DFT results

[r2SCAN] Ge₂NiPtTi₂ (#115): electron band mass = 0.95 m0
[GFN1-xTB (tight binding)] 4H-Ge, -1.6% uniaxial strain along [11-20]: V/N = 24.2 Å3/atom [measured: unstrained Ge (Fd-3m): volume 22.63 Å³/atom (diffraction)]